First-principles data

Crystal  Symmetry  System  Functional  Average volume per atom [Å³ per atom]  measured
AlZr2Ti  R-3m  uniaxial strain ε = -1.6% along [11-20]  DFT (PBE)  19.9  -
SnZrPb2O6  Pmm2  -  PET-OMAD-S (machine-learned potential)  14.1  -
AlCu3  P4/mmm  uniaxial strain ε = -4.5% along [001]  PET-OMat-S (machine-learned potential)  12.4  -
PbFCl-type SrFI  -  -  rev-vdW-DF2  26.9  -
4H-SiC  P63mc  -3.6% biaxial strain in the (0001) plane  DFT-LDA  9.5  unstrained SiC (51-layer polytype, R3m): volume 10.34 Å³/atom (diffraction)
BiTlS2  R-3m  -  r2SCAN meta-GGA  27.2  volume 26.59 Å³/atom (295 K, diffraction)
WTi  Pm-3m  -  DFT (PBE)  16.0  -
BaPbZr2O6  P4/mmm  -  DFT (PBEsol)  14.5  -
TiAs  Fm-3m  -  DFT-LDA  16.4  -
NbN  P63mc  -  DFT (PBE)  13.2  NbN (Fm-3m): volume 10.50 Å³/atom (diffraction)
Pt6VSi6  P6/mmm  10 GPa  DFT (PBEsol)  14.4  -
MoSnS4  P3m1  8 GPa  rev-vdW-DF2  17.9  -